First-principles data

## Ti2VBN2 (Cmcm), no spin
PBE results
bulk modulus: 272 GPa

## MgB2H2 (P-3m1, no. 164)
PBE results
bulk modulus: 124 GPa

## NbNiPt (P4_2nm, no. 102)
r2SCAN results
bulk modulus: 232 GPa

## Ti3VAl2C2 (P3m1, no. 156)
r2SCAN results
bulk modulus: 154 GPa

## ScHfIr8 (Amm2)
r2SCAN results
bulk modulus: 295 GPa

## Ir2SbAsTe2 (Pc)
r2SCAN results
bulk modulus: 140 GPa

## Ti5PdSb2 (P-4m2, no. 115)
r2SCAN results
bulk modulus: 134 GPa

## MgCu2-type CeNi2
r2SCAN results
bulk modulus: 134 GPa

## Lu3RhAg2Sn3 (P-62m)
r2SCAN results
bulk modulus: 97 GPa

## CaIr2B2 (Fddd, no. 70)
r2SCAN results
bulk modulus: 188 GPa

## CsPt4Si4 (I4/m, no. 87)
r2SCAN results
bulk modulus: 105 GPa

## HfBeB (P6_3/mmc, no. 194)
r2SCAN results
bulk modulus: 188 GPa

## LaPdSb (P6_3/mmc, no. 194), ISPIN = 1
r2SCAN results
bulk modulus: 85 GPa

## Cu2SiO4 (I-42m, no. 121)
r2SCAN results
bulk modulus: 116 GPa

## NiBe6BC2 (I4/mmm), no spin
r2SCAN results
bulk modulus: 200 GPa

## ZrSnTe (P4/nmm, no. 129)
r2SCAN results
bulk modulus: 88 GPa

## NaMgAlF6 (Pc, no. 7)
r2SCAN results
bulk modulus: 71 GPa

## CoVO3 (P-1)
r²SCAN+U results
bulk modulus: 186 GPa

## ilmenite-type LiNbO3 (R-3, no. 148)
r²SCAN+rVV10 results
bulk modulus: 95 GPa
observed: LiNbO3 (R3c): bulk modulus 112 GPa

## ilmenite KSbO3
r²SCAN+rVV10 results
bulk modulus: 82 GPa

## CoCu2Ga6 (Immm)
r2SCAN results
bulk modulus: 107 GPa

## calcite-type ScBO3 (R-3c)
r2SCAN results
bulk modulus: 176 GPa
observed: bulk modulus 166 GPa (synchrotron powder XRD in a diamond anvil cell at room temperature)

## Ta3Nb2ReRu4 (R-3m)
PBE results
bulk modulus: 244 GPa

## K2Tl8Se5 (P1)
r²SCAN+rVV10 results
bulk modulus: 20 GPa

## HfReSi (P-62m)
PBE results
bulk modulus: 218 GPa

## VWN2 (P6_3/mmc, no. 194), ISPIN = 1
r2SCAN results
bulk modulus: 365 GPa

## LaNi3Cu2 (P6/mmm, no. 191)
r2SCAN results
bulk modulus: 136 GPa

## Al2VO4(PO4) (P3_121, no. 152)
r²SCAN+U results
bulk modulus: 21 GPa

## eta-UO3
r²SCAN+rVV10 results
bulk modulus: 87 GPa

## ReTeS (F-43m)
r2SCAN results
bulk modulus: 80 GPa

## EuNi5H4 (Cmmm, no. 65)
r2SCAN results
bulk modulus: 132 GPa

## Au2HgP2 (Cmcm, no. 63)
r2SCAN results
bulk modulus: 82 GPa